Formula & Symmetry & Case & Theory & Remark & Result & experiment \\
\hline
GeScSb3Te7 & P3m1 & - & r2SCAN & - & hole conductivity effective mass (directional harmonic mean) 0.087 mₑ & - \\
monoclinic YSc$_4$AlN$_6$ & #5 & - & PBE & - & hole conductivity effective mass (directional harmonic mean) 0.388 mₑ; G$_{Hill}$ 135.2 GPa; Young's modulus (Voigt–Reuss–Hill average) 328.3 GPa & - \\
tetragonal Ba$_2$InTaO$_6$ & #123 & (110)-plane biaxial strain: -1.5% & PBEsol & doubtful & hole conductivity effective mass (directional harmonic mean) 0.618 mₑ & - \\
trigonal HfSiC$_2$ & #156 & - & r2SCAN & - & hole conductivity effective mass (directional harmonic mean) 0.926 mₑ & - \\
HgZn4S5 & R3m & - & r2SCAN & - & hole conductivity effective mass (directional harmonic mean) 0.538 mₑ & - \\
cubic HfSiO$_4$ & #216 & - & r2SCAN & doubtful & hole conductivity effective mass (directional harmonic mean) 1.969 mₑ & - \\
monoclinic Sn$_3$Si$_3$N$_8$ & #6 & (010)-plane biaxial strain: +1.2% & LDA & doubtful & hole conductivity effective mass (directional harmonic mean) 1.982 mₑ & - \\
trigonal BaSrMg$_4$As$_4$ & #164 & - & revPBE & - & hole conductivity effective mass (directional harmonic mean) 0.261 mₑ & - \\
MgYGaO4 & I4mm & - & PBE & doubtful & hole conductivity effective mass (directional harmonic mean) 1.443 mₑ & - \\
Na3VO4 & I-42m & - & PBE & doubtful & hole conductivity effective mass (directional harmonic mean) 8.364 mₑ & - \\
BaSr2Sn3O9 & P4/mmm & -0.8% biaxial strain in the (001) plane & PBEsol & - & hole conductivity effective mass (directional harmonic mean) 1.404 mₑ; energy relative to the unstrained structure 2.084 meV atom⁻¹; mean in-plane stress (negative in compression) -2.811 GPa & - \\
Hf$_2$SrBaO$_6$ & P4/mmm & 12 GPa & LDA & doubtful & hole conductivity effective mass (directional harmonic mean) 1.123 mₑ & - \\
β-InSe & - & (0001)-plane biaxial strain: -4.5% & PBE+D3 & - & hole conductivity effective mass (directional harmonic mean) 0.279 mₑ; energy relative to the unstrained structure 32.00 meV atom⁻¹; mean in-plane stress (negative in compression) -4.011 GPa & unstrained InSe (3-layer polytype, R3m): hole mass 0.73 m_e (in the basal plane, photoluminescence of acceptor levels) \\
monoclinic Sn$_3$SiO$_8$ & #5 & - & PBEsol & - & hole conductivity effective mass (directional harmonic mean) 2.279 mₑ & - \\
PbSi3C4 & Cm & - & GFN1-xTB (tight binding) & doubtful & hole conductivity effective mass (directional harmonic mean) 1.897 mₑ & - \\
rhombohedral BiScSeTe$_2$ & #160 & - & PBE+D3(BJ) & - & hole conductivity effective mass (directional harmonic mean) 0.151 mₑ; G$_{Hill}$ 25.99 GPa; Young's modulus (Voigt–Reuss–Hill average) 64.33 GPa; c$_{11}$ 80.12 GPa; c$_{12}$ 21.41 GPa & - \\